crystal	symmetry	expt.	theory	formation energy per atom [eV/atom]
InGeSe3	P-31m	-	vdW-DF3-opt2	-0.38
cubic Na2TlGa	F-43m	-	r2SCAN meta-GGA	-0.12
CrHS$_2$	R3m, rhombohedral	-	DFT (PBE)	-0.48
MnNaI$_4$	Cc, monoclinic	-	r2SCAN meta-GGA	-0.82
ScPt	P63/mmc	ScPt (Pm-3m): formation enthalpy -209.6 kJ/mol	DFT (PBE)	-0.97
CrMnNa$_3$S$_5$	C2/m, monoclinic	-	DFT (PBE)	-0.88
RuSiI	P4/nmm, tetragonal	-	optB86b-vdW	-0.01
BeF2	I-43m	BeF2 (β, cristobalite): formation enthalpy -244.7 kcal/mol (298 K)	DFT (PBE)	-3.25
Au$_2$Cu$_2$Mg$_4$Gd	I4/mmm, tetragonal	-	r2SCAN meta-GGA	-0.33
AlRhY	Pnma, orthorhombic	-	r2SCAN meta-GGA	-0.96
CoMnLiGe	F$\bar{4}$3m, cubic	-	r2SCAN meta-GGA	-0.19
Cu$_3$Ge$_4$TcO$_{12}$	R$\bar{3}$, rhombohedral	-	r2SCAN meta-GGA	-1.31
NH2Se2Br2	P-1	-	r2SCAN+D4	-0.11
RhAlIn$_2$S$_6$	R3, rhombohedral	-	r2SCANh	-0.81
beta-Ag$_2$Te	-	formation enthalpy -36 kJ/mol (298.15 K)	DFT (PBEsol)	-0.04
Si$_2$SeS$_3$	C2, monoclinic	-	r2SCANh	-0.69
SrSiH8	P-31c	-	DFT (PBE)	-0.13
KGdSiS4	P21	-	r2SCAN meta-GGA	-1.64
Co$_2$YLaO$_6$	Cm, monoclinic	-	r2SCAN+U	-2.52
cubic RuSe$_2$	-	formation enthalpy -0.6056 eV/atom (298.15 K, weighted average of second- and third-law evaluations, selenium vapour pressure)	r2SCAN meta-GGA	-0.52
Co$_2$Ca$_3$O$_6$	C2/c, monoclinic	-	r2SCAN+U	-2.36
Mn$_2$YPbO$_6$	Pmc2$_1$, orthorhombic	-	r2SCAN meta-GGA	-2.36
Cu$_3$I$_2$Cl	C2/m, monoclinic	-	HSE06+D3	-0.35
Ag$_2$LaLi$_2$	I4/mmm, tetragonal	-	r2SCAN meta-GGA	-0.13
Th$_5$Gd$_2$Ba$_3$As$_{10}$	R$\bar{3}$m, rhombohedral	-	r2SCAN+rVV10	-1.62
WSF4	I4mm	-	r2SCAN+U+rVV10	-2.18
HBO	I4$_1$md, tetragonal	B3O3H3 (boroxin): formation enthalpy -1262 kJ/mol (298 K)	r2SCAN meta-GGA	-1.33
IrCoLa$_2$O$_6$	P2$_1$/c, monoclinic	-	r2SCAN+U	-2.50
MgYbSi	Pnma, orthorhombic	-	r2SCAN meta-GGA	-0.53
ScLuO$_3$	R$\bar{3}$, rhombohedral	-	r2SCAN meta-GGA	-3.81
double perovskite RuNiGd$_2$O$_6$	-	-	r2SCAN+U	-2.57
CrY$_2$O$_4$	Immm, orthorhombic	-	r2SCAN+U	-3.28